Within HSE06@PBE, a two-dimensional structure of Ga3P2N is found to have a computed smallest direct gap of 2.166 eV.

Within SevenNet-0 (machine-learned potential), Ag6BSi2 (space group P-62m, hexagonal) is found to have a lowest optical phonon at the zone centre (negative if imaginary) of 17.39 cm⁻¹.

Sr3MnNiO6 (space group C2/c, monoclinic) was studied in PBE+U, where its lattice constant a equals 9.085 Å, its lattice constant b equals 9.682 Å, its lattice constant c equals 6.759 Å and its β of the conventional cell equals 93.60 °.

Within DFT-r2SCAN, Ba2ZrTiO6 (space group P4/mmm, tetragonal) is found to have a computed band gap of 2.7 eV. In experiments on Ba2ZrTiO6 (alloy, Pm-3m), the band gap is 3.3 eV (diffuse reflectance).

Within DFT-PBEsol, Cu2PF (space group P-4m2, tetragonal) is found to have a density of states within about 0.2 eV of the Fermi level of 0.251 states/eV per atom and a mean Fermi velocity of 6.654 10⁵ m/s.

Within DFT-PBEsol, a sheet of Sn2BiNbO6 (+0.8% biaxial strain in its plane) is found to have a computed band gap of 2.7 eV.

Within B3LYP, HgSiNAs (space group P3m1, trigonal) is found to have a computed smallest direct gap of 0.774 eV.

GaAlO3 (space group R3c, rhombohedral) was studied in DFT-PBE (remark: doubtful: it includes the strain energy of another functional's geometry), where its energy relative to the R32 order with 71% unlike pairs equals -11.28 meV/atom.

Within PW91, PdNi7Si8 (space group Cm) (-3% biaxial strain in the (001) plane) is found to have a density of states within about 0.4 eV of the Fermi level of 0.305 states/eV per atom.

PtPd2NiSi4 (space group Pm, monoclinic) (+1% uniaxial strain along [100]) was studied in DFT-PBEsol, where its volume equals 14 Å³/atom.

Within PBE0@PBE, thortveitite-type Mg2As2O7 (space group C2/m, monoclinic) (-1.5% biaxial strain in the (010) plane) is found to have a computed band gap of 5.9 eV.

Within r²SCAN+rVV10, PbAs2Sb2O9 (space group I4/mmm, tetragonal) (at 10 GPa) is found to have a computed band gap of 0.0 eV.